At the DFT (PBEsol) level, SMoO$_6$ (space group #90) shows an average volume per atom of 13.4 Å³/atom. Experiment gives SMoO6 (C2/c) a volume of 14.08 Å³/atom (153 K, diffraction).

At the PET-OMat-S (machine-learned potential) level, CuCdPI (space group #25) (at 1 GPa) shows an average volume per atom of 26.3 Å³/atom.

At the vdW-DF2 level, Cu2Sb-type Mn$_2$Sb (remark: not the ground state; doubtful) shows an average volume per atom of 19.8 Å³/atom. In experiments on Mn2Sb (P4/nmm), the volume is 18.17 Å³/atom (diffraction).

At the DFT (PBEsol) level, NiAuIn$_2$ (space group #10) (+0.75% biaxial strain in the (100) plane) shows an average volume per atom of 19.5 Å³/atom.

According to MACE-MPA-0 (machine-learned potential), InGaSe$_3$ (space group #155) has an average volume per atom of 24.3 Å³/atom.

At the DFT (PBEsol) level, CoNi$_3$Pt$_8$ (space group #221) shows an average volume per atom of 15.4 Å³/atom.

At the DFT (PBEsol) level, zinc-blende GaN (space group F-43m) (at 8 GPa) shows an average volume per atom of 10.9 Å³/atom. Measurements on GaN (P63mc) at ambient pressure find a volume of 11.52 Å³/atom (diffraction).

At the PBE+D3 level, BaLa$_2$Cu$_2$O$_6$ (space group #139) shows an average volume per atom of 14.1 Å³/atom.

According to PET-MAD-S 1.6 (machine-learned potential), SnGe (space group #119) has an average volume per atom of 23.4 Å³/atom.

According to DFT (PBE), CuInO$_2$ (space group #99) (at 1.5 GPa) has an average volume per atom of 12.6 Å³/atom. When CuInO2 (R-3m) at ambient pressure is measured, the volume is 13.60 Å³/atom (diffraction).

According to PET-OMat-S (machine-learned potential), Cd$_3$MgSe$_4$ (space group #65) has an average volume per atom of 23.1 Å³/atom.

According to r2SCAN meta-GGA, Mg2TiGeO6 (space group R3) (at 15 GPa) has an average volume per atom of 9.3 Å³/atom.

According to PET-MAD-S 1.6 (machine-learned potential), γ-Nb$_4$N$_3$ has an average volume per atom of 12.0 Å³/atom.

At the PET-MAD-S 1.6+D3(BJ) (machine-learned potential) level, chalcopyrite AgGaSe2 (space group I-42d) (+4.5% biaxial strain in the (001) plane) shows an average volume per atom of 24.7 Å³/atom. Experiment gives unstrained AgGaSe2 (I-42d) a volume of 24.26 Å³/atom (diffraction).

According to DFT (PBEsol), Hg$_3$Sb$_2$ (space group #224) has an average volume per atom of 30.9 Å³/atom.

At the PET-OMAD-S (machine-learned potential) level, NbCrAlC (space group P-6m2) (+1.6% biaxial strain in the (11-20) plane) shows an average volume per atom of 12.9 Å³/atom.

At the revPBE level, SrO$_2$ (space group #141) shows an average volume per atom of 20.3 Å³/atom. Measurements on SrO2 (I4/mmm) find a volume of 13.76 Å³/atom (diffraction).

At the MS2 level, rock-salt PbTe shows an average volume per atom of 33.6 Å³/atom. In the lab, it shows a volume of 33.60 Å³/atom (diffraction).

According to MACE-MPA-0 (machine-learned potential), antifluorite K$_2$ReCl$_6$ (space group #225) has an average volume per atom of 29.2 Å³/atom. Experimentally, it has a volume of 26.64 Å³/atom (diffraction).

According to PBE+D3(BJ), Sb$_2$STe$_2$ (space group #160) has an average volume per atom of 28.4 Å³/atom.

At the DFT (PBE) level, orthorhombic tridymite (SiO$_2$) (space group #20) shows an average volume per atom of 15.7 Å³/atom. In experiments on it, the volume is 15.08 Å³/atom (diffraction).

According to PET-OMat-S (machine-learned potential), L12 YAl$_3$ (space group #221) has an average volume per atom of 19.4 Å³/atom.

At the DFT (PBEsol) level, Ga$_2$AlSb$_3$ (space group #156) shows an average volume per atom of 28.8 Å³/atom.

According to DFT (PBEsol), CsCl-type PdAl (at 20 GPa) has an average volume per atom of 13.0 Å³/atom.